{"compound": "Co1 In2 O6 Ti1", "space_group": "R3", "system": "(0001) plane strained biaxially by +1.5%", "method": "PBEsol", "largest spin moment on one atom [μB]": 2.524, "energy relative to the unstrained cell [meV/atom]": 4.833, "mean in-plane stress, positive in tension [GPa]": 4.757}
{"compound": "Ba2 O6 Pr1 Ru1", "space_group": "P4/mmm", "system": "+3% [100] uniaxial strain", "measured": "unstrained Ba2 O6 Pr1 Ru1 (P21/c): ordered moment = 2.2 μB (powder, for Pr, 7 K, neutron diffraction)", "method": "PBEsol", "largest spin moment on one atom [μB]": 1.146}
{"compound": "Ca2 Fe1 O6 Ta1", "space_group": "P4/mmm", "method": "HSE06", "largest spin moment on one atom [μB]": 4.256}
{"compound": "Gd1 O3 V1", "space_group": "Pm-3m", "system": "at the lattice parameters of PrVO3", "method": "v2-sregTM", "remark": "doubtful", "largest spin moment on one atom [μB]": 6.648}
{"compound": "As2 Cu1 U1", "space_group": "P4/nmm", "system": "(001) plane strained biaxially by +1%", "method": "PBEsol", "remark": "doubtful: differences from other cells or methods may come from unequal k-meshes, smearings or other settings", "largest spin moment on one atom [μB]": 1.828}
{"compound": "wurtzite-stannite Cu2MnGeSe4", "method": "r2SCAN", "largest spin moment on one atom [μB]": 4.352}
{"compound": "Ba2CrNbO6", "space_group": "Fm-3m", "system": "-0.8% uniaxial strain along [111]", "method": "r²SCAN+rVV10", "remark": "not the ground state", "largest spin moment on one atom [μB]": 2.751}
{"compound": "chromium thiochloride", "space_group": "P3m1", "system": "P = 4 GPa", "method": "SCAN0", "largest spin moment on one atom [μB]": 3.084}